Calculated properties

Calculations on YNi4B4 (space group P42/nmc) with DFT-r2SCAN yield a volume of 9.8 Å³ per atom.

With r2SCAN+rVV10, we obtain for monoclinic NiCoFe2Se8 (space group P2/m, No. 10) a volume of 17.0 Å³ per atom.

Calculations on tetragonal BeCN2 (space group P42/mmc, No. 131) with DFT-r2SCAN yield a volume of 14.1 Å³ per atom.

With r2SCAN+rVV10, we obtain for monoclinic Hf3VTe2 (space group C2/m, No. 12) a volume of 22.5 Å³ per atom.

Calculations on rhombohedral yttrium oxide chloride with rev-vdW-DF2 yield a volume of 19.2 Å³ per atom. Experimentally, YOCl (P4/nmm) has a volume of 16.75 Å³/atom (diffraction).

With r2SCAN+rVV10, we obtain for Rb2HgSnTe4 (space group I-42m) a volume of 35.8 Å³ per atom. As measured, it has a volume of 35.31 Å³/atom (100 K, diffraction).

Calculations on trigonal CaIr2P2 (space group P3121, No. 152) with DFT-PBE yield a volume of 18.2 Å³ per atom. When it is measured, the volume is 17.74 Å³/atom (diffraction).

Calculations on tetragonal Na7AsTe2 (space group I4/mmm, No. 139) with DFT-r2SCAN yield a volume of 28.1 Å³ per atom.

Calculations on Sr3FeMoO7 (space group I4mm) with DFT-r2SCAN yield a volume of 13.4 Å³ per atom.

With DFT-r2SCAN, we obtain for tetragonal NaZn2AlS4 (space group I-4, No. 82) a volume of 21.1 Å³ per atom.

Calculations on cubic MnO (manganous oxide) (space group Pm-3n, No. 223) with r2SCAN+U yield a volume of 16.3 Å³ per atom. In experiments on MnO (Fm-3m), the volume is 10.98 Å³/atom (diffraction).

With DFT-PBE, we obtain for triclinic Na4TeO5 (space group P-1, No. 2) a volume of 12.8 Å³ per atom. As measured, it has a volume of 11.88 Å³/atom (diffraction).

With r2SCAN+rVV10, we obtain for monoclinic CrCl2·2H2O (space group C2/m, No. 12) a volume of 12.4 Å³ per atom.

Calculations on tetragonal LiSc4Mg5 (space group P4/mmm, No. 123) with DFT-PBE yield a volume of 22.8 Å³ per atom.

Calculations on Ca2Ni5O8 (space group C2/m) with r2SCAN+U yield a volume of 10.8 Å³ per atom.

Calculations on KCuPdS3 (space group C2/m) with DFT-r2SCAN yield a volume of 27.2 Å³ per atom.